DFT results

Na2PtCl6 in P21/c by DFT-HSE06 -> calculated band gap 3.3 eV
LiSnP in P6₃mc, No. 186 by LAK -> calculated band gap 0.9 eV
LaInBi2 in Cmcm by DFT-r2SCAN -> calculated band gap 0.0 eV
Sc₂WO₆ in P2₁2₁2, No. 18 by DD-r2SCANH with spin-orbit coupling -> calculated band gap 5.1 eV
CsKLa2O4 in Pm by DD-r2SCANH with spin-orbit coupling -> calculated band gap 6.0 eV
Cu₂Si₃P₅ in I-4m2, No. 119 by DFT-r2SCAN -> calculated band gap 0.0 eV
GaGeSiAs in R3m, No. 160 by DFT-HSE06 -> calculated band gap 1.4 eV
NbNS in Pmmn, No. 59 by r2SCAN+rVV10 -> calculated band gap 0.6 eV
K2Mg(SeO3)2 in R-3m by DFT-HSE06 -> calculated band gap 6.2 eV
KNaMg₂H₃F₃ in R-3m, No. 166 by DFT-HSE06 -> calculated band gap 4.9 eV
Cs₂LiInF₆ in Fm-3m, No. 225 by DFT-HSE06 -> calculated band gap 7.7 eV
Th₇O₁₂Se₂ in P-6, No. 174, spin polarisation off by DFT-HSE06 -> calculated band gap 3.0 eV
LiI in P4/nmm, No. 129 by HSE06+D3 -> calculated band gap 4.9 eV [experiment: LiI (NaCl structure, Fm-3m): band gap 6.1 eV]
La₂InGaO₆ in P2₁/c, No. 14 by DFT-HSE06 -> calculated band gap 4.9 eV
KNbWO₆ in R3m, No. 160 by DFT-HSE06 -> calculated band gap 3.4 eV
RbCaF₃ in I4/mcm, No. 140 by DFT-HSE06 -> calculated band gap 8.7 eV [experiment: RbCaF3 (Pm-3m): band gap 10.9 eV]